First-principles data

r2SCAN gives RbInS2 (rubidium indium sulfide) (space group R-3m, no. 166) a mean atomic volume of 25 Å3/atom. In the lab, RbInS2 (C2/c) shows a volume of 29.33 Å³/atom (diffraction). r2SCAN gives Cs2HgF6 (cesium mercury fluoride) (space group Fm-3m, no. 225) a mean atomic volume of 21 Å3/atom. r2SCAN gives NiZn2Al6 intermetallic (space group P-62m, no. 189) a mean atomic volume of 15 Å3/atom. HSE06 predicts that SrCuInSe3 (space group P21/m) has a mean atomic volume of 25 Å3/atom. HSE06 gives TiPt3Ag2 (space group P2/m) a mean atomic volume of 16 Å3/atom. MACE-MPA-0 (machine-learned potential) gives InGaAs2 (space group Cmmm) a mean atomic volume of 28 Å3/atom. r2SCAN gives La2Cu4As3 (lanthanum copper arsenide) (space group I-4m2, no. 119) a mean atomic volume of 19 Å3/atom. PBEsol gives Au4In2Sb (gold indium antimonide) (space group R-3m, no. 166) a mean atomic volume of 21 Å3/atom. r2SCAN predicts that TiNi5 intermetallic (space group Cmmm, no. 65) has a mean atomic volume of 11 Å3/atom. PBEsol predicts that CaNi2AlGa (space group F222) has a mean atomic volume of 16 Å3/atom. r2SCAN gives Cs2KRbTe4Se2 (space group Cm) a mean atomic volume of 42 Å3/atom. r²SCAN+D3(BJ) gives Ta4Hf4TeSe3 (space group I4mm, no. 107) a mean atomic volume of 21 Å3/atom.